Ba5Yb8Zn4O21 (I4/m): calculated and measured properties

Volume
- calculated, r²SCAN: 13.79 Å³/atom
- calculated, HSE: 13.82 Å³/atom
- measured: 13.84 Å³/atom (diffraction)